{"compound": "Ir1 Sn8 Zn3", "space_group": "Pm3̄m", "method": "optB88-vdW", "volume per atom [Å³/atom]": 25}
{"compound": "As1 F4 Fr2 H2 K1", "space_group": "I4/mmm", "method": "r²SCAN", "lowest q = 0 optical phonon frequency ν_opt (minus sign if imaginary) [1/cm]": -257.4, "average ε∞": 3.126, "directionally averaged long-wavelength refractive index": 1.768, "birefringence (ne − no)": 0.263}
{"compound": "S2 Sn1 Zn1", "space_group": "R3m", "system": "+1.5% biaxial strain in (0001), no Poisson relaxation", "method": "r2SCAN+rVV10", "E(ε) − E(0) [meV atom⁻¹]": 4.066, "mean in-plane stress σ∥ (positive = tensile) [GPa]": 1.817}
{"compound": "O1 S1 Sb2 Se1", "space_group": "C2/m", "method": "r2SCAN+D3(BJ)", "hole effective mass (harmonic mean over directions) [m₀]": 0.940}
{"compound": "O1 Rb6 Te2", "space_group": "P3̄m1", "method": "AK13", "remark": "doubtful", "average electron effective mass [m₀]": 0.45}
{"compound": "Be1 Se1", "space_group": "P3̄m1", "method": "r2SCAN+D3(BJ)", "volume per atom [Å³/atom]": 18}
{"compound": "As1 Ga2 In1 P2", "space_group": "I4̄m2", "system": "(001)-plane biaxial strain: +3.6%", "method": "SCAN0", "computed bandgap energy [eV]": 1.8}
{"compound": "Ca2Sb2O7", "space_group": "C2/m", "method": "PET-OMat-S (machine-learned potential)", "volume per atom [Å³/atom]": 17, "experiment": "Ca2Sb2O7 (Fd-3m): volume 12.27 Å³/atom (diffraction)"}
{"compound": "Al3 As3 B5 P5", "space_group": "P3m1", "method": "LDA", "computed bandgap energy [eV]": 0.0}
{"compound": "Cu1 O3 Ta1", "space_group": "R3̄c", "method": "DD-RSH-CAM", "computed smallest direct gap [eV]": 3.236, "experiment": "band gap 2.23 eV (powder, diffuse reflectance)"}
{"compound": "K4GaI5", "space_group": "I4", "method": "HSE06", "remark": "doubtful: it includes the strain energy of another functional's geometry", "E_form [eV per atom]": -1.4}
{"compound": "Cl6 Hg1 Sn1", "space_group": "R3̄", "method": "B1WC", "computed smallest direct gap [eV]": 2.727}
{"compound": "K2 O6 Te1 Ti1", "space_group": "Fm3̄m", "method": "HSE06", "computed bandgap energy [eV]": 3.1}
{"compound": "La1 S2 Y1", "space_group": "R3m", "method": "AM05", "E_form [eV per atom]": -2.0}
{"compound": "YO2", "space_group": "P-1", "method": "PBEsol", "volume per atom [Å³/atom]": 13, "experiment": "YO2 (P21/c): volume 17.16 Å³/atom (diffraction)"}
{"compound": "Ni1 Pt2 Zn1", "space_group": "P4/mmm", "method": "PBEsol", "longitudinal sound speed in the polycrystalline material [km/s]": 4.527, "polycrystalline shear wave velocity [km/s]": 2.213, "Debye temperature derived from elastic moduli [K]": 311.9}